First-principles data

At the optB88-vdW level, InN₄ScY₂ [#65] (uniaxial [010] strain of -2%) shows a strain energy of 4.255 meV atom⁻¹ and a uniaxial stress σ (positive in tension) of -5.035 GPa.
At the r²SCAN level, CdSSeZn [#25] (biaxially strained by +2.4% in the (001) plane) shows a maximum first-shell Se–neighbour separation r_max of 2.637 Å and a (001) out-of-plane strain of -3.131 %.
According to PBEsol, BaSrLa2Se6 [Cm] has an average volume per atom of 35.1 Å^3/atom.
At the LDA level, AlLa₂NiO₆ [#12] (remark: doubtful: it includes the strain energy of another functional's geometry) shows a ΔE_f of -3.11 eV/atom.
According to MACE-MPA-0 (machine-learned potential), Ge3SnTe4 [R-3m] (remark: without LO-TO splitting) has a highest optical phonon frequency at Γ of 162 1/cm.
According to r²SCAN, chalcopyrite AgGaS2 [I-42d] (-1.5% uniaxial strain along [001]) has an average transverse strain of 0.590 %.
According to LDA, Ca₂InMg₃Zn₄ [#21] has a ΔE_f of -0.22 eV/atom.
At the r²SCAN level, AgCNSe [#58] shows an average volume per atom of 22.3 Å^3/atom.
According to PET-OMAD-S (machine-learned potential), Ge₂Mo₅Si₃ [#123] has a bulk modulus B of 207 GPa.
According to PET-OMat-S (machine-learned potential), B1 lead selenide (sheared by +1.8% between the [001] and [110] axes) (remark: without LO-TO splitting) has a highest optical phonon frequency at Γ of 31 1/cm. When unstrained PbSe (Fm-3m) is measured, the zone-centre TO phonon is 5.4 meV (far-infrared reflection).
According to PBEsol, C₂V₂Zr [#166] has a bulk modulus B of 218 GPa.
At the PET-OMat-S (machine-learned potential) level, Al₂As₂GaSb [#119] shows a second-order elastic constant C44 of 42.52 GPa, a VRH Poisson's ratio of 0.254, a Vickers hardness predicted by an empirical model of 5.065 GPa, a longitudinal acoustic velocity (polycrystalline average) of 4.896 km/s, a speed of sound (shear waves, polycrystal) of 2.812 km/s and a Θ_D (elastic) of 314.7 K.
At the PET-OMat-S (machine-learned potential) level, Ga₂LiPd [#225] shows an average volume per atom of 14.7 Å^3/atom. When it is measured, the volume is 13.87 Å³/atom (diffraction).
According to PET-OMat-S (machine-learned potential), Mn2FePt9 [P-3m1] has a lowest optical phonon frequency at Γ (imaginary shown as negative) of 64.22 1/cm.
At the PBEsol level, Br₂I₃InK₄ [#12] (uniaxial [010] strain of +1%) (remark: without LO-TO splitting) shows a highest optical phonon frequency at Γ of 124 1/cm.
According to PET-MAD-S 1.6 (machine-learned potential), CSiSn₂ [#5] has a ΔE_f of 0.54 eV/atom.
At the LDA level, half-Heusler BiPdSc shows an average volume per atom of 21.4 Å^3/atom.
At the HSE06 level, Pd2Si3 [P63/mmc] (+2.4% uniaxial strain along [0001], other dimensions held) shows a DOS within ~0.2 eV of E_F of 0.230 states/eV per atom.
According to HSE06, BaScZn₄ [#47] (remark: without LO-TO splitting) has a highest optical phonon frequency at Γ of 206 1/cm.
At the PBEsol level, LaFeNiSi2 [I-4m2] shows a lowest optical phonon frequency at Γ (imaginary shown as negative) of 154.5 1/cm.
At the PET-OMat-S (machine-learned potential) level, GaInMnTe₄ [#82] (remark: not the ground state) shows a modulus of rigidity (Hill average) of 13.17 GPa, an E_VRH of 33.46 GPa, a second-order elastic constant C11 of 33.53 GPa, a second-order elastic constant C12 of 19.66 GPa, a second-order elastic constant C13 of 18.32 GPa and a second-order elastic constant C33 of 38.73 GPa.
According to PBEsol, YFe2Si2 [I4/mmm] (remark: without LO-TO splitting) has a highest optical phonon frequency at Γ of 432 1/cm.
According to HSE06+D3(BJ), HfS₂Se₄Zr₂ [#156] has an average volume per atom of 22.9 Å^3/atom.
At the revTPSS level, dimanganese nitride [#58] shows a net magnetization of 1.49 Bohr magnetons per atom.
At the SevenNet-0 (machine-learned potential) level, CoErSi [#129] shows a second-order elastic constant C44 of 22.12 GPa, a VRH Poisson's ratio of 0.320, a longitudinal acoustic velocity (polycrystalline average) of 3.644 km/s, a speed of sound (shear waves, polycrystal) of 1.874 km/s and a Θ_D (elastic) of 241.4 K.
At the PET-MAD-S 1.6 (machine-learned potential) level, AgMg₂Sb [#225] shows a ΔE_f of -0.13 eV/atom.
According to GAM, AlCuIrPd [#216] has a lowest optical phonon frequency at Γ (imaginary shown as negative) of 167.4 1/cm.
At the PBEsol+DMFT level, MoNbSeTe₃ [#156] (biaxially strained by -3% in the (0001) plane) shows a maximum PM-phase persistent d-shell moment of 0.278 Bohr magnetons, a largest instantaneous d-shell magnetic moment of 1.773 Bohr magnetons and a QP mass enhancement of 1.154.
According to HSE12s+SOC, Ge₅Si [#4] has a calculated direct band gap of 1.071 eV.
At the HSE06 level, GaN₂Y [#10] (with the lattice vectors of ScGaN₂) shows a calculated direct band gap of 2.115 eV.
At the HSEsol level, CoNbTi₄ [#123] (sheared by +2.25% between the [001] and [100] axes) shows a net magnetization of 0.10 Bohr magnetons per atom.
According to HSE06, CuNi₂Si [#139] (remark: doubtful: it includes the strain energy of another functional's geometry) has a ΔE_f of -0.34 eV/atom.